First-principles data

crystal; symmetry; case; lab value; theory; result
Na3InP2; Ibam, #72; biaxial ε∥ = -1%, (001) plane; unstrained Na3InP2 (P21/c): band gap = 1.37 eV (powder, UV-Vis reflectance); HSE06 hybrid DFT; calculated band-gap energy 1.6 eV
CrVO4-type indium vanadate; -; -; volume = 13.53 Å³/atom (diffraction); HSE06 hybrid DFT; volume per atom 14 Å3/atom